DFT results

When NiAgCu [I4mm] (at 3 GPa) is calculated with r²SCAN, the atomic volume is 12.8 A^3/atom. When HfPtSi2 [Pmn21] is calculated with PET-OMat-S (machine-learned potential), the atomic volume is 15.7 A^3/atom. When cubic perovskite SnTiO3 is calculated with SevenNet-l3i5 (machine-learned potential), the atomic volume is 12.3 A^3/atom. We ran PW91 on Li2AuSn [F-43m] and found that its atomic volume is 17.5 A^3/atom. Measurements on it find a volume of 16.68 Å³/atom (diffraction). We ran SevenNet-0 (machine-learned potential) on Bi3V3N8 [Pm] (+1.2% uniaxial strain along [100]) (remark: doubtful: it relaxed to a cell whose proportions differ from the given one's by over 8%) and found that its atomic volume is 17.1 A^3/atom. We ran MACE-MPA-0 (machine-learned potential) on SiO2 [Pna21] (+1.6% uniaxial strain along [001], other dimensions held) (remark: without LO-TO splitting) and found that its highest phonon wavenumber at q = 0 (without LO–TO splitting) is 1161 cm⁻¹. Experimentally, unstrained SiO2 (P42/mnm) has a highest zone-centre phonon of 966.2 cm⁻¹ (Raman). We ran MACE-MPA-0+D3(BJ) (machine-learned potential) on SiSe2 [I-42d] and found that its atomic volume is 25.5 A^3/atom. In the lab, SiSe2 (Ibam) shows a volume of 28.28 Å³/atom (diffraction). We ran LDA on Sn4S2SeTe [Pm] and found that its directional harmonic mean hole mass ⟨1/mh*⟩⁻¹ is 0.216 m_0. When RuCo4Cu [C2/m] is calculated with PBE, the net spin moment is 1.02 μ_B/atom. When In4Te2SeS [P3m1] (-1.5% biaxial strain in the (0001) plane) is calculated with PBE+D3(BJ), the atomic volume is 30.5 A^3/atom. When ordered AlP0.25As0.75 [R3m] is calculated with PET-OMat-S+D3(BJ) (machine-learned potential), the incompressibility is 76 GPa. When rock-salt HfC [Fm-3m] is calculated with LAK, the near-Fermi-level density of states (DOS, window half-width ≈ 0.2 eV) is 0.108 states/eV per atom, the VRH shear modulus G is 198.7 GPa, the Young's modulus (Voigt–Reuss–Hill average) is 471.3 GPa, the C11 is 527.5 GPa, the C12 is 111.1 GPa and the C44 is 192.7 GPa. As measured, HfC (Fm-3m) has a shear modulus of 193 GPa (polycrystal, 298 K, C/Hf 0.967, adjusted to zero porosity), a Young's modulus of 464 GPa, a C11 of 500 GPa (B1 NaCl, 298 K), a C12 of 114 GPa (B1 NaCl, 298 K) and a C44 of 180 GPa. We ran SevenNet-l3i5 (machine-learned potential) on Cu2InAlSe4 [P-3m1] and found that its lowest q = 0 optical phonon frequency ν_opt (minus sign if imaginary) is 13.89 cm⁻¹. We ran PBE+D3(BJ) on rutile GeO2 [P42/mnm] (at 8 GPa) and found that its directional harmonic mean hole mass ⟨1/mh*⟩⁻¹ is 1.282 m_0, its VRH shear modulus G is 132.8 GPa, its Young's modulus (Voigt–Reuss–Hill average) is 340.2 GPa, its C11 is 318.7 GPa and its C13 is 184.2 GPa. Experimentally, GeO2 (P42/mnm) at ambient pressure has a C11 of 337.2 GPa (single crystal, ultrasonics) and a C13 of 187.4 GPa (single crystal, ultrasonics). Experimentally, GeO2 (tetragonal, P42/mnm) at ambient pressure has a shear modulus of 150 GPa (isotropic average) and a Young's modulus of 378 GPa (isotropic average). We ran r²SCAN on InBaH3 [Pm-3m] and found that its E_form is -0.10 eV atom⁻¹. We ran r²SCAN on TiTa7Al2C6 [P3m1] and found that its unit-cell edge length a is 3.120 Å, its c is 24.13 Å, its ρ_calc is 11.75 g/cc, its mean nearest-neighbour (NN) spacing is 2.268 Å, its minimum first-shell coordination distance d_min of C is 2.121 Å and its maximum distance from C to its first-shell neighbors is 2.250 Å. When RhCuAl4 [P4/mmm] is calculated with PBEsol, the unit-cell edge length a is 4.242 Å, the c is 5.447 Å, the ρ_calc is 4.648 g/cc and the mean nearest-neighbour (NN) spacing is 2.520 Å. We ran PBE on ordered Al0.5Ga0.5N [P3m1] and found that its directional harmonic mean hole mass ⟨1/mh*⟩⁻¹ is 0.661 m_0. When InScAl2N4 [Cm] is calculated with PBEsol, the atomic volume is 12.6 A^3/atom. We ran r²SCAN on ScTaO4 [Cmc21] (at 5 GPa) (remark: doubtful) and found that its CBM effective mass is 2.00 m_0. We ran PBE+U on monoclinic double perovskite Pb2CoTeO6 [P21/c] and found that its maximum site-projected spin moment is 2.720 μB. In experiments on Pb2CoTeO6 (P21/c), the ordered moment is 2.43 μB (for Co, at 5 K, by neutron diffraction, on a powder). We ran rigid-ion Morse (force field) on Ge3SiO8 [Cmmm] (+0.5% biaxial strain in the (100) plane) and found that its elastic strain energy is 0.855 meV/atom and its average in-plane stress (tensile positive) is 2.975 GPa. When Ba2BiTaO6 [R-3] (+2% biaxial strain in the (0001) plane) is calculated with LDA, the CBM effective mass is 0.49 m_0. When Fe3CoB4 [Pm] is calculated with BLYP, the near-Fermi-level density of states (DOS, window half-width ≈ 0.2 eV) is 0.688 states/eV per atom, the spin polarisation near the Fermi level is -69.36 % and the maximum site-projected spin moment is 1.295 μB.